DFT (PBE) gives Ba3HfS5 in #140 a volume of 29.2 Å³ per atom.

r2SCAN+U gives Cr3O4 in #141 a volume of 10.4 Å³ per atom.

DFT (PBE) gives Nb2OsB2 in #128 a volume of 12.0 Å³ per atom.

r2SCAN+D4 predicts that NH3Cl2 in #160 has a volume of 12.2 Å³ per atom.

r2SCAN+rVV10 gives Pb2AlSbO6 in #146 a volume of 15.5 Å³ per atom.

DFT (PBE) gives FeNi2Ir in #123 a volume of 12.2 Å³ per atom.

r2SCAN+rVV10 gives TlCdSbTe3 in #160 a volume of 34.2 Å³ per atom.

DFT (PBE) predicts that K2HgTe2 in #72 has a volume of 40.2 Å³ per atom.

r2SCAN meta-GGA predicts that EuAlSiN3 in #9 has a volume of 12.1 Å³ per atom.

DFT (PBE) gives V2B2As in R-3m a volume of 10.7 Å³ per atom.

r2SCAN+rVV10 predicts that Cu2F5 in #15 has a volume of 10.8 Å³ per atom.

r2SCAN+rVV10 gives Eu3Al2P4 in #15 a volume of 23.2 Å³ per atom.

r2SCAN meta-GGA gives PaTiN3 in #62 a volume of 11.8 Å³ per atom.

r2SCAN meta-GGA predicts that Rh2CuGa in Fm-3m has a volume of 13.1 Å³ per atom.

DFT (PBE) gives B3 BeTe a volume of 22.7 Å³ per atom.

r2SCAN+rVV10 predicts that Rb2AsTe3 in #12 has a volume of 44.9 Å³ per atom.

r2SCAN+U gives LiBaMnO3 in Cmcm a volume of 12.8 Å³ per atom.

r2SCAN meta-GGA predicts that Mn3GaH in P4mm has a volume of 11.2 Å³ per atom.

r2SCAN meta-GGA gives ScVPd2Sn2 in #122 a volume of 19.9 Å³ per atom.

r2SCAN+U gives Cr2VMoO8 in #8 a volume of 10.3 Å³ per atom.

r2SCAN meta-GGA predicts that TiMo6Mn in #139 has a volume of 15.2 Å³ per atom.

r2SCAN+U gives Li3MnNbO5 in #2 a volume of 9.8 Å³ per atom.

In experiments on ThGeO4 (I41/amd), the volume is 14.24 Å³/atom (diffraction). r2SCAN meta-GGA predicts that ThGeO4 in #141 has a volume of 14.4 Å³ per atom.

r2SCAN+rVV10 predicts that CrWF6 in R-3 has a volume of 12.2 Å³ per atom.

r2SCAN meta-GGA gives BaSrCu5O8 in #47 a volume of 14.9 Å³ per atom.

rev-vdW-DF2 gives BaBi2Te2Se2 in #166 a volume of 34.0 Å³ per atom.

In the lab, La2Ti2O7 (P21) shows a volume of 12.65 Å³/atom (diffraction). r2SCAN meta-GGA gives La2Ti2O7 in Cmc21 a volume of 12.7 Å³ per atom.

r2SCAN+U predicts that Y3Fe2B3O12 in #230 has a volume of 9.7 Å³ per atom.

DFT (PBE) predicts that ReIr3 in #194 has a volume of 14.5 Å³ per atom.

DFT (PBE) gives BiSbO3 in #74 a volume of 19.1 Å³ per atom.

r2SCAN+U predicts that Li2MnVF6 in P2/c has a volume of 11.2 Å³ per atom.

Experiment gives KCu(CO3)F (Pmc21) a volume of 12.87 Å³/atom (diffraction). r2SCAN meta-GGA predicts that KCu(CO3)F in #26 has a volume of 12.8 Å³ per atom.